DFT results

| crystal | symmetry | system | theory | remark | result | expt. |
|---|---|---|---|---|---|---|
| Cu3SbS4 | P-43m | P-42m order | PBEsol | doubtful: a label or description may not fit the structure that was computed | average DOS within approximately ±0.4 eV of the Fermi level 0.354 states/eV per atom; energy difference ΔE with respect to the P-43m ordered configuration -0.011 meV/atom | - |
| tungsten vanadium oxide (WV3O8) | Cmmm, orthorhombic | +1% biaxial strain in the (001) plane | PBEsol | - | average DOS within approximately ±0.4 eV of the Fermi level 0.503 states/eV per atom; degree of spin polarisation around EF 49.29 %; largest atomic spin magnetic moment 1.339 μB; strain energy per atom 2.419 meV/atom; mean biaxial stress (tension positive) 4.141 GPa | - |
| VAu4 intermetallic | I4/m, tetragonal | spins 120° spiral | PBEsol | - | average DOS within approximately ±0.4 eV of the Fermi level 0.751 states/eV per atom; largest atomic spin magnetic moment 1.949 μB; energy relative to the ferromagnetically initialized solution -41.87 meV per V atom | VAu4 (I4/m): ordered moment = 1 μB (for V, pulsed-field magnetization) |
| tantalum niobium sulfide (TaNbS4) | P1, triclinic | - | rev-vdW-DF2 | - | average DOS within approximately ±0.4 eV of the Fermi level 0.667 states/eV per atom; energy difference ΔE with respect to the Pm ordered configuration 0.407 meV/atom | - |
| Pd9Ni2Au | P4/mmm | at 12 GPa | mBEEF | - | average DOS within approximately ±0.4 eV of the Fermi level 1.054 states/eV per atom; degree of spin polarisation around EF -40.74 %; largest atomic spin magnetic moment 1.049 μB | - |
| Sn7S5Se2 | C2/m | on the lattice of Cd7S5Se2 | LDA | - | average DOS within approximately ±0.4 eV of the Fermi level 0.114 states/eV per atom | - |
| C2H6Cu | P2_1/c, monoclinic | - | HSE06+D3(BJ) | - | average DOS within approximately ±0.4 eV of the Fermi level 0.064 states/eV per atom | - |
| Co5CuIn6 intermetallic | Cmmm, orthorhombic | - | BLYP | - | average DOS within approximately ±0.4 eV of the Fermi level 0.708 states/eV per atom; degree of spin polarisation around EF -14.69 %; largest atomic spin magnetic moment 0.633 μB | - |
| cadmium germanium nitride (CdGeN2) | R-3m, rhombohedral | - | r2SCAN | - | average DOS within approximately ±0.4 eV of the Fermi level 0.172 states/eV per atom | - |
| ScPd2Ni intermetallic | P4/mmm, tetragonal | spins alternating (001) planes | r2SCAN | - | average DOS within approximately ±0.4 eV of the Fermi level 0.856 states/eV per atom; largest atomic spin magnetic moment 0.000 μB | - |
| Pd2Pt13 | P-1 | - | optB88-vdW | - | average DOS within approximately ±0.4 eV of the Fermi level 1.559 states/eV per atom | - |
| YSn3 intermetallic | P4/mmm, tetragonal | - | r2SCAN+SOC | - | average DOS within approximately ±0.4 eV of the Fermi level 0.460 states/eV per atom | - |